Computed values

r2SCAN meta-GGA run on SrI2-type CaCl₂ finished: formation energy per atom = -2.73 eV per atom; vs measured: CaCl2 (Pnnm): formation enthalpy -795.4 kJ/mol (quoted from a thermochemical compilation)
r²SCAN+rVV10 run on LiTl₃Zr₂Se₆ (#12) finished: formation energy per atom = -1.17 eV per atom
r2SCAN meta-GGA run on CaAu3 (P63/mmc) finished: formation energy per atom = -0.57 eV per atom
r2SCAN meta-GGA run on Y₃Ag₃Zn₈ (#71) finished: formation energy per atom = -0.34 eV per atom
r2SCAN meta-GGA run on Ca₂IrCu₂ (#15) finished: formation energy per atom = -0.22 eV per atom
r²SCAN+rVV10 run on Rb2KBiBr6 (P21/c) finished: formation energy per atom = -1.55 eV per atom
r2SCAN meta-GGA run on Ho₂Ni₁₂As₇ (#174) finished: formation energy per atom = -0.56 eV per atom
r2SCAN meta-GGA run on Ba₂Sr₃Nb₁₀O₃₀ (#1) finished: formation energy per atom = -3.10 eV per atom
r2SCAN meta-GGA run on TiPt6Cu5 (Cmmm) finished: formation energy per atom = -0.43 eV per atom
r2SCAN meta-GGA run on ordered Ta₂Ge₀.₅Si₀.₅ (#124) finished: formation energy per atom = -0.48 eV per atom
r2SCAN meta-GGA run on K3Cd2RhO6 (C2/m) finished: formation energy per atom = -1.28 eV per atom
r²SCAN+rVV10 run on RbNpCl₂F₆ (#71) finished: formation energy per atom = -2.80 eV per atom
r²SCAN+rVV10 run on Cs₄H₂ClF (#74) finished: formation energy per atom = -1.42 eV per atom
r2SCAN meta-GGA run on CaYCuSe₃ (#63) finished: formation energy per atom = -1.74 eV per atom
r2SCAN meta-GGA run on Mg₂Pt₅Si (#55) finished: formation energy per atom = -0.83 eV per atom
r2SCAN meta-GGA run on La₃Mg₃IrPd₂ (#189) finished: formation energy per atom = -0.64 eV per atom
r2SCAN meta-GGA run on RhIrGaAl (#216) finished: formation energy per atom = -0.84 eV per atom
r²SCAN+rVV10 run on CaSn₂Te₃ (#71) finished: formation energy per atom = -0.80 eV per atom
r2SCAN meta-GGA run on NbMo14Cr (P4/mmm) finished: formation energy per atom = 0.02 eV per atom
r²SCAN+U+rVV10 run on RbTiI₃ (#1) finished: formation energy per atom = -1.30 eV per atom
r²SCAN+rVV10 run on Tl₂SnTeSe₅ (#36) finished: formation energy per atom = -0.32 eV per atom
r²SCAN+rVV10 run on MnAs₂Te₄ (#12) finished: formation energy per atom = -0.14 eV per atom
r2SCAN meta-GGA run on Ru₂AlSn (#123) finished: formation energy per atom = -0.39 eV per atom
r2SCAN meta-GGA run on BaAu₂Zn₂ (#139) finished: formation energy per atom = -0.54 eV per atom